Computed values

With rev-vdW-DF2, we obtain for 3R-NbS$_2$ an average volume per atom of 19.3 Å3/atom. With DFT (PBEsol), we obtain for chalcopyrite CuInSe2 (I-42d) an average volume per atom of 24.1 Å3/atom. Experiment gives CuInSe2 (I-42d) a volume of 24.30 Å³/atom (293 K, diffraction). Calculations on In$_5$GaAs$_6$ (Cm, No. 8) with DFT (PBE) yield an average volume per atom of 28.6 Å3/atom. With r2SCAN meta-GGA, we obtain for Co$_3$NiAg$_4$Cu$_8$ (P3m1, No. 156) an average volume per atom of 13.0 Å3/atom. Calculations on SnMoSSe$_3$ (Cm, No. 8) with PBE+D3(BJ) yield an average volume per atom of 21.9 Å3/atom. Calculations on HfSiC$_2$ (P3m1, No. 156) with PET-OMAD-S (machine-learned potential) yield an average volume per atom of 13.0 Å3/atom. Calculations on zinc-blende GaP (F-43m) with DFT (PBEsol) yield an average volume per atom of 20.1 Å3/atom. When it is measured, the volume is 20.24 Å³/atom (diffraction). With PBEsol+D3, we obtain for Sb4Se3Te3 (C2/m) an average volume per atom of 29.0 Å3/atom. Calculations on Sc$_2$In$_3$AlN$_6$ (C2/m, No. 12) with r2SCAN meta-GGA yield an average volume per atom of 11.6 Å3/atom. Calculations on Ge$_2$Sb$_2$Te$_5$ (Cm, No. 8) with PET-MAD-S 1.6 (machine-learned potential) yield an average volume per atom of 31.9 Å3/atom. With DFT-LDA, we obtain for cristobalite-type GeO$_2$ (P4$_1$2$_1$2, No. 92) an average volume per atom of 13.7 Å3/atom. Experiment gives GeO2 (P42/mnm) a volume of 9.22 Å³/atom (diffraction). Calculations on Mg3HgZn2O6 (P1) with SevenNet-l3i5+D3(BJ) (machine-learned potential) yield an average volume per atom of 12.9 Å3/atom. With PET-OMat-S (machine-learned potential), we obtain for CrTaC$_2$ (P$\bar{6}$, No. 174) an average volume per atom of 10.6 Å3/atom. Calculations on ScHfSi (P6$_3$/mmc, No. 194) with DFT (PBEsol) yield an average volume per atom of 18.0 Å3/atom. Calculations on MgAl$_2$ (P$\bar{3}$m1, No. 164) with DFT-LDA yield an average volume per atom of 17.7 Å3/atom. With MACE-MPA-0 (machine-learned potential), we obtain for Ba$_2$RuNbO$_6$ (P4/mmm, No. 123) an average volume per atom of 14.0 Å3/atom.